First-principles data

1. Na3AlTa2O8 (Pmc21): DFT-r2SCAN enthalpy of formation -2.86 eV atom⁻¹
2. Mn2ThSe4 (I422): DFT-r2SCAN electron effective mass 1.25 m0
3. Cs2Y2W3O13 (C2/c): DFT-r2SCAN (remark: without LO-TO splitting) maximum zone-center phonon frequency (no LO-TO splitting) 979 cm⁻¹
4. TaPt2 (Immm): phonons alone in PBEsol, at 300 K electron mean free path λ (300 K) 9.2 nm
5. CaIrAl (Cmcm): DFT-r2SCAN enthalpy of formation -0.72 eV atom⁻¹
6. Na2BaAg2Se3 (P-4m2): r2SCAN+rVV10 mean atomic volume 24.5 Å³/atom
7. CaZrO3 (R3c): DFT-PBEsol mean atomic volume 13.1 Å³/atom [experimental value: CaZrO3 (Pm-3m): volume 12.99 Å³/atom (diffraction)]
8. Li2SrSiS4 (I-42m): DFT-r2SCAN high-frequency relative permittivity 4.30, min. optical phonon freq. (Γ point) 113 cm⁻¹, maximum zone-center phonon frequency with LO-TO splitting 561 cm⁻¹, average frequency of the IR-active modes 166 cm⁻¹